DFT results

alpha-lead(IV) oxide by PBEsol → volume 14 Å³ per atom; vs experiment: volume 13.49 Å³/atom (diffraction)
(11$\bar{2}$0)-oriented InGaPAs surface (P3m1), 4.1-Å-thick slab by HSEsol → ionization energy 6.0 eV
MgP$_2$SnS$_6$ (C2), sheet, 1 monolayer by LDA → electron affinity 4.0 eV
HfZr$_2$SnS$_8$ (C2/m), neutral S vacancy (V$_\text{S}$) (next to 1 Hf, 1 Sn and 1 Zr), supercell size: 24 atoms by PBE → calculated gap between filled and empty levels 0.000 eV
MoWTe$_4$ (P$\bar{1}$), neutral Te vacancy (V$_\text{Te}$) (site 1 of 4), supercell size: 24 atoms by PBEsol0 → calculated widest gap near the Fermi level 1.479 eV, calculated gap between filled and empty levels 1.479 eV
Zr$_2$GaBiTe$_2$ (P$\bar{4}$m2) by PBEsol → lattice constant a 3.992 Å, lattice constant c 8.647 Å
LaBiAl2O6 (I-42m), (100) surface, 8.1 Å film by PET-MAD-S 1.6 (machine-learned potential) → surface energy 1.4 J/m²
ScNbS$_2$Se$_2$ (C2/m), sheet, 2-layer by PBE+D3(BJ) → density of states within about 0.2 eV of the Fermi level 0.180 states/eV per atom
(110)-oriented TiNbRu$_2$ surface (P4/mmm), 4.4-Å-thick slab by MACE-MPA-0 (machine-learned potential) → surface energy 2.1 J/m²
Pd3Bi2S2 (R-3m), neutral Pd vacancy, 28-atom cell by PBEsol → largest shift of a host atom 0.443 Å
TaW3 (R-3m) by LDA → density of states within about 0.2 eV of the Fermi level 0.362 states/eV per atom, mean Fermi velocity 7.661 10⁵ m/s
delafossite PtCoO$_2$ by PBEsol → lattice constant a 2.808 Å, density 11.77 g/cm³, mean distance to the nearest neighbour 1.913 Å, mean distance from Pt to its 2 nearest neighbours 1.990 Å; vs experiment: a = 2.82, c = 17.8 Å (delafossite)
(001)-oriented HfZrN$_2$ surface (Pmmn), 16.5-Å-thick slab by r²SCAN (remark: doubtful: it includes the strain energy of another functional's geometry) → surface energy 2.2 J/m²
Mg$_2$InAl$_3$O$_8$ (Cm), neutral O vacancy (V$_\text{O}$) (site 7 of 8), 56-atom simulation cell, with respect to the elemental phases by SevenNet-l3i5 (machine-learned potential) → formation energy 6.9 eV
Sr$_3$CuFe$_2$O$_6$ (P4/mmm) by r²SCAN → density of states within about 0.4 eV of the Fermi level 0.232 states/eV per atom, spin polarisation near the Fermi level -41.88 %, largest spin moment on one atom 2.979 μB
(010)-oriented orthorhombic palladium disulfide surface, 8.4-Å-thick slab by r2SCAN+rVV10 → ionization energy 5.1 eV